First-principles data

SnSi8C (space group R3m); MACE-MPA-0 (machine-learned potential); single-crystal elastic constant C44 26.16 GPa; ν_VRH 0.331; polycrystalline longitudinal elastic wave velocity v_l 6.384 km/s; speed of sound (shear waves, polycrystal) 3.209 km/s; Θ_D (elastic) 396.1 K
Ca2V2Ni11Pd (space group I4/mmm); SevenNet-0 (machine-learned potential); single-crystal elastic constant C44 48.37 GPa; ν_VRH 0.375; polycrystalline longitudinal elastic wave velocity v_l 4.901 km/s; speed of sound (shear waves, polycrystal) 2.194 km/s; Θ_D (elastic) 313.9 K
strontium cadmium tungsten oxide SrCdW2O8 (space group I-4); PET-MAD-S 1.6 (machine-learned potential); single-crystal elastic constant C44 20.86 GPa; ν_VRH 0.361; polycrystalline longitudinal elastic wave velocity v_l 4.218 km/s; speed of sound (shear waves, polycrystal) 1.969 km/s; Θ_D (elastic) 277.2 K
Pt4GeSi (space group P4/mmm); PET-OMat-S (machine-learned potential); single-crystal elastic constant C44 48.78 GPa; ν_VRH 0.360; polycrystalline longitudinal elastic wave velocity v_l 4.161 km/s; speed of sound (shear waves, polycrystal) 1.947 km/s; Θ_D (elastic) 256.7 K
lutetium chromium aluminum oxide LuCr2AlO6 (space group R3), at the lattice parameters of ScCr2AlO6; MACE-MPA-0+D3(BJ) (machine-learned potential); single-crystal elastic constant C44 110.3 GPa; ν_VRH 0.334; polycrystalline longitudinal elastic wave velocity v_l 7.461 km/s; speed of sound (shear waves, polycrystal) 3.729 km/s; Θ_D (elastic) 575.7 K
Ta-Nb-Mo compound Ta4NbMo5 (space group P4/mmm); SevenNet-l3i5 (machine-learned potential); single-crystal elastic constant C44 52.69 GPa; ν_VRH 0.396; polycrystalline longitudinal elastic wave velocity v_l 4.842 km/s; speed of sound (shear waves, polycrystal) 2.012 km/s; Θ_D (elastic) 263.8 K
Mg-Sc-Fe compound MgSc2Fe (space group P4/mmm); DFT (r2SCAN) (remark: doubtful: differences from other cells or methods may come from unequal k-meshes, smearings or other settings); single-crystal elastic constant C44 56.29 GPa
Ta-Al-W-Mo compound TaAlW2Mo2 (space group I4/mmm); PET-OMat-S (machine-learned potential); single-crystal elastic constant C44 87.01 GPa; ν_VRH 0.354; polycrystalline longitudinal elastic wave velocity v_l 4.933 km/s; speed of sound (shear waves, polycrystal) 2.348 km/s; Θ_D (elastic) 311.1 K
Rh3Ni3Ru2Al8 (space group P4/mmm); PET-OMat-S (machine-learned potential); single-crystal elastic constant C44 116.4 GPa; ν_VRH 0.282; polycrystalline longitudinal elastic wave velocity v_l 6.490 km/s; speed of sound (shear waves, polycrystal) 3.575 km/s; Θ_D (elastic) 504.6 K
titanium sulfide TiS2 (space group P6_3mc); rev-vdW-DF2; single-crystal elastic constant C44 7.54 GPa; ν_VRH 0.256
yttrium scandium telluride YSc2Te3 (space group P-3m1); MACE-MPA-0 (machine-learned potential); single-crystal elastic constant C44 44.49 GPa; ν_VRH 0.319; polycrystalline longitudinal elastic wave velocity v_l 3.940 km/s; speed of sound (shear waves, polycrystal) 2.031 km/s; Θ_D (elastic) 226.1 K
CaLa2HfO6 (space group R-3); MACE-MPA-0 (machine-learned potential); single-crystal elastic constant C44 46.75 GPa; ν_VRH 0.251; polycrystalline longitudinal elastic wave velocity v_l 5.042 km/s; speed of sound (shear waves, polycrystal) 2.907 km/s; Θ_D (elastic) 388.7 K
Ag-Al compound AgAl5 (space group P-3m1); EAM (force field); single-crystal elastic constant C44 25.50 GPa; ν_VRH 0.357; polycrystalline longitudinal elastic wave velocity v_l 5.541 km/s; speed of sound (shear waves, polycrystal) 2.615 km/s; Θ_D (elastic) 343.3 K
BaCdPCl (space group R3m); DFT-PBEsol; single-crystal elastic constant C44 0.75 GPa
LiLa2AgO2S2 (space group P-4m2); SevenNet-l3i5 (machine-learned potential); single-crystal elastic constant C44 22.83 GPa; ν_VRH 0.319; polycrystalline longitudinal elastic wave velocity v_l 4.486 km/s; speed of sound (shear waves, polycrystal) 2.314 km/s; Θ_D (elastic) 292.0 K
Ga2InAs2Sb (space group P3m1); DFT-PBEsol (remark: doubtful: differences from other cells or methods may come from unequal k-meshes, smearings or other settings); single-crystal elastic constant C44 25.13 GPa
tantalum phosphide TaP (space group I4_1md); DFT (r2SCAN); single-crystal elastic constant C44 117.2 GPa; ν_VRH 0.259; polycrystalline longitudinal elastic wave velocity v_l 5.825 km/s; speed of sound (shear waves, polycrystal) 3.321 km/s; Θ_D (elastic) 438.2 K
PbTaNO2 (space group P4/mmm); SevenNet-l3i5 (machine-learned potential); single-crystal elastic constant C44 88.96 GPa; ν_VRH 0.281; polycrystalline longitudinal elastic wave velocity v_l 5.607 km/s; speed of sound (shear waves, polycrystal) 3.097 km/s; Θ_D (elastic) 430.6 K
SmScP2 (space group R-3m); MACE-MPA-0 (machine-learned potential); single-crystal elastic constant C44 72.02 GPa; ν_VRH 0.214; polycrystalline longitudinal elastic wave velocity v_l 5.902 km/s; speed of sound (shear waves, polycrystal) 3.559 km/s; Θ_D (elastic) 421.4 K
Re-Cr-Mn compound Re2CrMn3 (space group R-3m); PET-OMat-S (machine-learned potential); single-crystal elastic constant C44 121.5 GPa; ν_VRH 0.312; polycrystalline longitudinal elastic wave velocity v_l 5.811 km/s; speed of sound (shear waves, polycrystal) 3.035 km/s; Θ_D (elastic) 440.2 K
B1 ZnS; DFT-PBEsol; single-crystal elastic constant C44 54.31 GPa; ν_VRH 0.282; polycrystalline longitudinal elastic wave velocity v_l 5.759 km/s; speed of sound (shear waves, polycrystal) 3.173 km/s; Θ_D (elastic) 419.9 K [experiment: ZnS (F-43m): transverse speed of sound 2.78 km/s (from the shear modulus and density); ZnS (phase not stated): Poisson's ratio 0.29, Debye temperature 309 K (from elastic constants); ZnS (sphalerite, F-43m): longitudinal speed of sound 5.31 km/s (mean value for mineral)]
Zr-Pt-Cu compound ZrPt5Cu2 (space group I4/mmm); EAM (force field); single-crystal elastic constant C44 54.41 GPa; ν_VRH 0.409; polycrystalline longitudinal elastic wave velocity v_l 3.692 km/s; speed of sound (shear waves, polycrystal) 1.450 km/s; Θ_D (elastic) 198.9 K
magnesium indium aluminum selenide MgInAlSe4 (space group I-4); SevenNet-0 (machine-learned potential); single-crystal elastic constant C44 21.84 GPa; ν_VRH 0.270; polycrystalline longitudinal elastic wave velocity v_l 3.406 km/s; speed of sound (shear waves, polycrystal) 1.912 km/s; Θ_D (elastic) 208.2 K
V-Ni compound V2Ni3 (space group I4/mmm); MACE-MPA-0 (machine-learned potential); single-crystal elastic constant C44 115.0 GPa; ν_VRH 0.328; polycrystalline longitudinal elastic wave velocity v_l 5.956 km/s; speed of sound (shear waves, polycrystal) 3.015 km/s; Θ_D (elastic) 442.5 K